{"formula": "C54 titanium disilicide", "sg": "Fddd, No. 70", "case": "+1.6% biaxial strain in the (100) plane", "xc": "r2SCAN meta-GGA", "unit cell dimension a [Å]": 4.757, "lattice parameter b [Å]": 8.363, "c lattice constant [Å]": 8.654, "density [g/cm³]": 4.014, "⟨d_NN⟩ [Å]": 2.555, "shortest Ti–X distance (X in the first shell) [Å]": 2.577, "experiment": "TiSi2 (Fddd): a = 4.8, b = 8.27, c = 8.55 Å (quoted from Rosenkranz and Frommeyer, on the paper's own axes); unstrained TiSi2 (C54, Fddd): density = 4.04 g/cm³"}
{"formula": "NbPt", "sg": "P4/mmm, No. 123", "xc": "DFT (PBEsol)", "density [g/cm³]": 15.10, "⟨d_NN⟩ [Å]": 2.785, "unit cell dimension a [Å]": 2.785, "c lattice constant [Å]": 4.083, "mean distance between the niobium site and the 12 closest atoms [Å]": 2.819}
{"formula": "Pd5Cu", "sg": "P-62m", "xc": "PET-MAD-S 1.6 (machine-learned potential)", "formation energy from the elements [eV per atom]": 0.0}
{"formula": "SrPd2In", "sg": "R-3m", "xc": "r²SCAN+SOC", "average volume per atom [Å3/atom]": 24}
{"formula": "TiSnGe2O8", "sg": "Imm2", "case": "on the lattice of HfSnGe2O8", "xc": "optB88-vdW", "theoretical VBM–CBM gap [eV]": 1.3}
{"formula": "ordered PbSnS₁.₅Se₀.₅", "sg": "R-3m, No. 166", "case": "-1.5% uniaxial strain along [0001]", "xc": "DFT (PBEsol)", "elastic strain energy [meV/atom]": 0.910, "uniaxial stress (tension positive) [GPa]": -0.763}
{"formula": "HgZn₅S₃Se₃", "sg": "P3m1, No. 156", "xc": "r2SCAN meta-GGA", "lowest zone-center optical phonon frequency (negative if imaginary) [1/cm]": 23.84}
{"formula": "Mo₃SSe₅", "sg": "P3m1, No. 156", "xc": "rVV10", "Hill shear modulus [GPa]": 27.73, "Young's modulus (Voigt–Reuss–Hill average) [GPa]": 69.80, "c11 [GPa]": 146.8, "c12 [GPa]": 9.12, "c13 [GPa]": 29.62, "c33 [GPa]": 48.50}
{"formula": "dimanganese arsenide", "sg": "P4/nmm, No. 129", "xc": "r2SCAN meta-GGA", "D(E) averaged from about 0.2 eV below to about 0.2 eV above E_F [states/eV per atom]": 0.524, "DOS spin polarization near E_F [%]": -9.23, "maximum site-projected spin moment [μB]": 4.022, "experiment": "ordered moment = 3.5 μB (for Mn, neutron powder diffraction)"}
{"formula": "Ca2CdTeO6", "sg": "Fm-3m", "xc": "DFT-LDA", "remark": "doubtful: it includes the strain energy of another functional's geometry", "formation energy from the elements [eV per atom]": -2.1}
{"formula": "ordered MgZn₀.₅Cd₀.₅PtO₄", "sg": "Imm2, No. 44", "xc": "r²SCAN+D3(BJ)-ATM", "harmonic mean of the directional hole effective masses [mₑ]": 1.831}
{"formula": "ordered GaP₀.₅As₀.₂₅Sb₀.₂₅", "sg": "P3m1, No. 156", "xc": "DFT (PBEsol)", "remark": "without LO-TO splitting", "highest optical phonon frequency at Γ [1/cm]": 357}